Calculated properties

La2Si2O7 (P-1)
functional: DFT (r2SCAN)
average volume per atom: 14.0 A^3/atom
observed: La2Si2O7 (P41): volume = 13.14 Å³/atom (diffraction)

Ti3PtAu2BN2 (P-3m1)
functional: DFT (r2SCAN)
average volume per atom: 12.2 A^3/atom

GdSb<sub>8</sub>(BF<sub>3</sub>)<sub>2</sub>(BF<sub>4</sub>)<sub>5</sub>F<sub>38</sub> (Cm)
functional: r2SCAN+rVV10
average volume per atom: 13.6 A^3/atom

CsNdIr<sub>4</sub>Si<sub>4</sub> (P4/nmm)
functional: DFT (r2SCAN)
average volume per atom: 20.7 A^3/atom